We ran vdW-DF3-opt1 on the (100) surface of Ca2Pd2Au3 (C2/m) (13.4 Å film) and found that its work function is 3.7 eV.

We ran BEEF-vdW on Rh5V3 (Amm2) (remark: doubtful: it includes the strain energy of another functional's geometry) and found that its formation energy is -0.3 eV/atom.

When the (110) MnCrVGe surface (F-43m) (4.1 Å film) is calculated with PBEsol (remark: doubtful), the computed band gap is 0.0 eV.

We ran LDA on In3Rh3Nb3Li2Na (Imm2) (remark: doubtful) and found that its electron effective mass is 0.24 m_e.

When I substituting for Te in FrRb3Te2 (P-4m2) (1 in 8) is calculated with r²SCAN+rVV10 (remark: doubtful), the net spin moment of the cell is 0.242 μB and the largest spin moment on one atom is 0.007 μB.

When a Vac(C)^{×} center in Hf2CN (R3m) (28-atom cell) is calculated with r2SCAN, the mean outward shift of the defect site's first shell of neighbours is 0.011 Å and the largest shift of a host atom is 0.130 Å.

We ran optPBE-vdW on a sheet of ZnSnO3 (R3m) (2 layers) and found that its computed band gap is 0.0 eV. In experiments on bulk ZnSnO3 (R-3), the optical gap is 3.7 eV (at an unstated temperature, by optical absorption).

We ran HSE06 on the (110) rock-salt InAs surface (Fm-3m) (12.0 Å film) (remark: doubtful: it includes the strain energy of another functional's geometry) and found that its surface energy is 0.6 J/m2. In the lab, InAs (F-43m) shows a surface energy of 0.43 J/m² (single crystal, (110) face, indentation).

When Li substituting for Be (site 1 of 2) in BeAs2 (C2/c) (6.25% Li) is calculated with EV93, the computed widest gap near the Fermi level is 0.606 eV and the computed gap between filled and empty levels is 0.000 eV.

When TiSi3C4 (P3m1) is calculated with PBEsol+DMFT, the largest lasting moment of a d shell in the paramagnet is 0.033 μB and the largest instantaneous moment of a d shell is 1.478 μB.

We ran SOGGA on the (100) SnPb4Se2Te3 surface (Imm2) (8.9 Å film) (remark: doubtful: it includes the strain energy of another functional's geometry) and found that its surface energy is 0.3 J/m2.

When the (100) Zn2CdTe3 surface (Cmc21) (19.7 Å film) is calculated with PBEsol, the ionization potential is 5.2 eV.

When Zr substituting for Ti (12-fold site) in Ti6Ga2P (P-62m) (1 in 18) is calculated with HSE06, the substitution energy is 0.5 eV.

We ran r2SCAN on the (110) surface of M-YTaO4 (C2/c) (14.2 Å film) and found that its surface energy is 1.2 J/m2.

When Cd2MgSSe2 (P3m1) is calculated with HSE06 (remark: doubtful: it includes the strain energy of another functional's geometry), the formation energy is -0.9 eV/atom.

When a Cd(Sn) center in SnIrZr (P-62c) (1 in 12) is calculated with r²SCAN-L (remark: doubtful: it includes the strain energy of another functional's geometry), the substitution energy is 0.8 eV.

When a Sb(Bi) center in BiAu7Ba2 (P-4m2) (1 in 4) is calculated with PBEsol, the substitution energy is -0.2 eV.

When Zn4AuHf (P6/mmm) is calculated with HISS, the density of states within about 0.2 eV of the Fermi level is 0.286 states/eV per atom.

We ran r2SCAN on the (010) Pt3FeV2 surface (Cmmm) (5.7 Å film) (remark: not the ground state) and found that its mean distance to the nearest neighbour is 2.706 Å, its distance between the film's outermost nuclei is 3.906 Å and its shortest distance between two atoms is 2.705 Å.

When Cr5CuSe8 (I-4m2) is calculated with PBEsol, the density of states within about 0.4 eV of the Fermi level is 0.301 states/eV per atom, the spin polarisation near the Fermi level is 91.57 % and the largest spin moment on one atom is 3.195 μB.

When the (11-20) Au2Nb surface (P6/mmm) (11.6 Å film) is calculated with BLYP (remark: doubtful: it includes the strain energy of another functional's geometry), the surface energy is 1.1 J/m2.

We ran PET-MAD-S 1.6 (machine-learned potential) on a Si(In) center in InSc3Y2N6 (Pmmm) (1 in 4) and found that its substitution energy is -0.8 eV.

We ran HSE12 on the (11-20) Al4CuTi2 surface (R3m) (7.0 Å film) and found that its density of states within about 0.2 eV of the Fermi level is 0.413 states/eV per atom.

We ran MACE-MPA-0 (machine-learned potential) on GaAl5P4As2 (Cm) and found that its transverse speed of sound in a polycrystal is 3.674 km/s and its elastic Debye temperature is 439.2 K.